Calculated properties

When GdRh4B4 in P42/nmc is calculated with PBE+U, the maximum local spin moment is 6.880 μ_B. When TiGe2TaO6 in Fm-3m (under 4 GPa) is calculated with optB86b-vdW, the DOS near E_F (about ±0.2 eV) is 0.431 states/eV per atom. When ZrO2 in Pca21 (+2% biaxial strain in the (001) plane, other dimensions held) is calculated with HSE06@PBE, the calculated energy band gap is 5.85 eV. In the lab, unstrained ZrO2 (phase not stated) shows a band gap of 5.7 eV (approximate). When TmFe2Co4Al6 in Immm is calculated with GGA-PBE, the enthalpy of formation is -0.43 eV per atom. When Mg3Zn5SSe7 in Pm (-1.5% isotropic strain within the (010) plane) is calculated with GGA-PBE, the maximum first-shell bond length around selenium is 2.581 Å and the strain perpendicular to the (010) plane is 1.226 %. When copper(I) selenide in Pn-3m (under 3 GPa) is calculated with PBEsol+D3 (remark: doubtful), the direction-averaged hole mass m_h (harmonic mean) is 0.569 m_e. When Cu2Se (phase not stated) at ambient pressure is measured, the hole mass is 0.5 m_e (300 K, approximate). When 2H delafossite silver indium oxide is calculated with GGA-PBEsol (remark: without LO-TO splitting), the top zone-centre optical mode is 640 cm⁻¹. In the lab, AgInO2 (3-layer polytype, R-3m) shows a highest zone-centre phonon of 614 cm⁻¹ (powder, Raman). We ran DFT-LDA on Ge2As2Te5 in P-3m1 (ordered P-3m1 structure with 0% unlike-atom pairs) and found that its DOS near E_F (about ±0.4 eV) is 0.394 states/eV per atom. When BaAg2ZrTe4 in Cmm2 is calculated with HSE03, the calculated energy band gap is 1.77 eV. We ran r²SCAN on clinopyroxene magnesium metagermanate (+3.6% strain applied along the [001] axis) and found that its direction-averaged hole mass m_h (harmonic mean) is 2.071 m_e. When fluorite-type nickel disilicide is calculated with GGA-PBE, the minimum optical phonon frequency ω_min at the Γ point (imaginary modes negative) is 295.9 cm⁻¹. We ran WC on PbMgSSe in Pmm2 and found that its enthalpy of formation is -0.89 eV per atom. We ran PBE+D3(BJ) on cubic sodium selenoantimonate (+2.4% isotropic strain within the (001) plane) and found that its volume per atom is 25.5 Å3/atom. Measurements on unstrained Na3SbSe4 (I-43m) find a volume of 26.38 Å³/atom (diffraction). When Mg5Cd3S8 in P222 (+1% strain along the [100] axis, no transverse cell relaxation) is calculated with GGA-PBEsol, the energy relative to the unstrained structure is 0.403 meV atom⁻¹ and the uniaxial stress (tension positive) is 0.710 GPa. We ran GGA-PBEsol on TiWNS in P-6m2 and found that its unit cell dimension a is 3.180 Å, its unit-cell edge length c is 11.16 Å, its crystal density is 9.435 g/cc and its mean NN distance is 2.210 Å. We ran MACE-MPA-0+D3(BJ) (machine-learned potential) on MgZnO2 in P3m1 (+3.6% isotropic strain within the (0001) plane) and found that its volume per atom is 12.3 Å3/atom.